First-principles data

* ScGeSe3 (Cmc21): r2SCAN+D4 average volume per atom 24.1 Å3/atom
* zinc orthoborate (P1̄, no. 2): HSE average volume per atom 11.6 Å3/atom [measured: Zn3(BO3)2 (Cc): volume = 11.16 Å³/atom (diffraction)]
* As₂La₂Pt (P6₃/mmc, no. 194): r2SCAN+rVV10 average volume per atom 25.1 Å3/atom
* CaBe2(NH3)2F6 (P-3): r2SCAN+rVV10 average volume per atom 9.3 Å3/atom
* Cu₂O₃Pb (C2/m, no. 12): r2SCAN+U+rVV10 average volume per atom 14.4 Å3/atom
* Sr2Pa2O7 (Fd-3m): r²SCAN average volume per atom 16.6 Å3/atom
* MgCu2-type Al₂Sr (Fd3̄m, no. 227): r²SCAN average volume per atom 23.5 Å3/atom
* Ca₁₆La₇O₄₈Sb₈Zn (P1, no. 1): r2SCANh average volume per atom 13.8 Å3/atom
* Au₁₈Ba₃Cs₂ (R3̄m, no. 166): r2SCAN+rVV10 average volume per atom 24.2 Å3/atom
* tsumgallite (gallium oxyhydroxide): vdW-DF3-opt2 average volume per atom 8.3 Å3/atom [measured: volume = 8.21 Å³/atom (303 K, diffraction)]
* B₃O₈Re (Amm2, no. 38): r²SCAN average volume per atom 12.4 Å3/atom
* ScZr2C2N (Immm): r²SCAN average volume per atom 12.6 Å3/atom
* HfMn₂Pt₃Sb₃ (Imm2, no. 44): r²SCAN average volume per atom 20.8 Å3/atom
* germanium (I4̄3m, no. 217): r2SCAN+rVV10 average volume per atom 24.8 Å3/atom [measured: Ge (Fd-3m): volume = 22.64 Å³/atom (298 K, diffraction)]
* Ni₁₆O₃₂Si₇V (P4̄3m, no. 215): r2SCAN+U average volume per atom 9.4 Å3/atom
* kesterite Ag₂S₄SiZn: r²SCAN average volume per atom 20.8 Å3/atom
* V31O49 (P1): r²SCAN average volume per atom 10.3 Å3/atom
* Cu₉Ga₂IrNi₄ (Cmmm, no. 65): r2SCAN+rVV10 average volume per atom 11.5 Å3/atom
* ordered BaSc₂OsSn₀.₅Ge₀.₅ (Pmma, no. 51): r²SCAN average volume per atom 25.4 Å3/atom
* FePSc (P6̄2m, no. 189): r²SCAN average volume per atom 14.1 Å3/atom
* Ca2Fe2O5 (P-3m1): r2SCAN+U average volume per atom 12.8 Å3/atom [measured: Ca2Fe2O5 (Pnma): volume = 12.46 Å³/atom (diffraction)]
* CuMo₁₄O₇₇V₁₃ (P1, no. 1): r2SCAN+rVV10 average volume per atom 13.4 Å3/atom
* Cs2Cu3O4 (C2/m): r2SCAN+U+rVV10 average volume per atom 18.2 Å3/atom
* KNa₃O₄Si (P1̄, no. 2): r²SCAN average volume per atom 13.6 Å3/atom
* O₇SbSc₃ (C222₁, no. 20): r²SCAN average volume per atom 11.5 Å3/atom
* AlAs₂Ca₂LiSe (P2/m, no. 10): r²SCAN average volume per atom 22.5 Å3/atom
* H₆Na₈O₈ (P1̄, no. 2): r2SCAN+rVV10 average volume per atom 10.6 Å3/atom
* tantalum carbide (I4/m, no. 87), non-spin-polarized: r²SCAN average volume per atom 14.1 Å3/atom [measured: TaC (Fm-3m): volume = 11.04 Å³/atom (diffraction)]
* Sb₂Te (R3̄m, no. 166): r2SCAN+rVV10 average volume per atom 32.9 Å3/atom
* BSe (R3m): vdW-DF-cx average volume per atom 16.2 Å3/atom
* GaIrOsTi (Fmm2, no. 42), non-spin-polarized: r²SCAN average volume per atom 14.1 Å3/atom
* ordered In₀.₅GaAl₀.₅O₃ (Pna2₁, no. 33): r2SCAN+rVV10 average volume per atom 10.6 Å3/atom